Calculated properties

Compound	Space group	System	Functional	Result	experimental value
In3GaP4	P-43m	-3% uniaxial strain along [111], other dimensions held	DFT (PBEsol)	energy relative to the unstrained cell 9.460 meV/atom; uniaxial stress, positive in tension -4.200 GPa	-
MnP-type NiSi	Pnma	at 10 GPa	DFT (PBEsol)	volume 11.2 Å³/atom	NiSi (Pnma) at ambient pressure: volume = 12.15 Å³/atom (diffraction)
monoclinic ordered Ga0.75Al0.25As	Cm, monoclinic	+1.5% axial strain in the [001] direction	DFT (PBEsol)	volume 23.1 Å³/atom	-
SiO2	Fd-3m	-	DFT (PBEsol)	lattice constant a 7.420 Å; density 1.954 g/cm³; mean distance to the nearest neighbour 1.607 Å	a = 7.16 Å (beta cristobalite), density = 2.2 g/cm³ (β-cristobalite (high), high-temperature phase)